Simulation summary

## CaHf5TiTaCo7Sb8 in R3m, rhombohedral
HSE results
calculated band gap: 0.00 eV

## CaLa(O2)2F in Cmcm, orthorhombic
HSE results
calculated band gap: 4.92 eV

## Ra2Ba4Er3Pa3O18 in C2/m, monoclinic
HSE results
remark: 4f levels left out
calculated band gap: 5.43 eV

## HgGaAlSiAs4 in P-421m
HSE results
calculated band gap: 1.36 eV

## Tm3As2S3 in Amm2, orthorhombic
r²SCAN+rVV10 results
remark: 4f levels left out
calculated band gap: 0.00 eV

## hafnium molybdate in R-3, rhombohedral
HSE results
calculated band gap: 5.22 eV

## Tl2Ca2Pb2Mg3Ge4S16 in I-42d, tetragonal
HSE results
calculated band gap: 3.35 eV

## Li5Ni4GaTi2O12 in C2
HSE results
calculated band gap: 4.07 eV

## IrP2 in C2/c
evGW0 results
calculated band gap: 1.14 eV
measured: IrP2 (arsenopyrite, P21/c): optical gap 1.0 eV (powder, 295 K, approximate, diffuse reflectance)

## ordered CdSn0.25Ge0.5Si0.25As2 in P-4, tetragonal
HSE results
calculated band gap: 0.68 eV

## ZnGe2O2N2 in R-3m
HSE06+D3 results
calculated band gap: 3.83 eV

## CaWN2 in P63/mmc
r²SCAN results
calculated band gap: 0.34 eV

## Mn2Fe2Al2Si5 in P-4c2, tetragonal
HSE results
calculated band gap: 0.65 eV

## PbV4O12 in Pbcn, orthorhombic
HSE results
calculated band gap: 2.50 eV

## Cu2AuVSe4 in P-42c, tetragonal
HSE results
calculated band gap: 1.43 eV

## Ca3SCl in P-3m1
vdW-DF3-opt2 results
calculated band gap: 0.00 eV

## spinel manganese thiochromite
r²SCAN results
calculated band gap: 1.45 eV

## MgGa2Te4 in Pc, monoclinic
HSE results
calculated band gap: 2.09 eV

## ordered Mg0.75Zn0.25O in Pm-3m, cubic
DD-r²SCANH with spin-orbit coupling results
calculated band gap: 5.92 eV

## Ag2Bi4O6(CO3) in Fmm2, orthorhombic
HSE results
calculated band gap: 2.16 eV

## Na2Li2Ca8BiSb3O4 in Pmmm
HSE results
calculated band gap: 1.11 eV

## lead telluride in Cmcm, orthorhombic
rev-vdW-DF2 results
calculated band gap: 0.60 eV
measured: PbTe (rock salt, Fm-3m): band gap 0.32 eV (300 K, earlier experiment)

## LiCa7Y2BiS4F16 in Cmcm, orthorhombic
HSE results
calculated band gap: 1.04 eV

## K8Ba4Y4Se11SI3Br in P2_1/m, monoclinic
HSE results
calculated band gap: 2.85 eV